F3In [Pm-3m], on the lattice of ScF3
functional: PET-MAD-S 1.6 (machine-learned potential)
remark: without LO-TO splitting
highest Γ-point phonon frequency: 669 1/cm

ordered Si0.5Ge0.5 [Pmma], -3% biaxial strain in the (100) plane, other dimensions held
functional: PET-OMAD-S (machine-learned potential)
remark: without LO-TO splitting
highest Γ-point phonon frequency: 513 1/cm
experiment: Si0.5Ge0.5 (diamond-type random alloy, Fd-3m): highest zone-centre phonon = 490 cm⁻¹ (film, 300 K, Raman scattering)

Br2Pd, 2D slab
functional: SevenNet-0 (machine-learned potential)
remark: without LO-TO splitting
highest Γ-point phonon frequency: 127 1/cm

Al4P3As [R3m], +3% shear strain between [0001] and [11-20]
functional: DFT-PBE
remark: without LO-TO splitting
highest Γ-point phonon frequency: 447 1/cm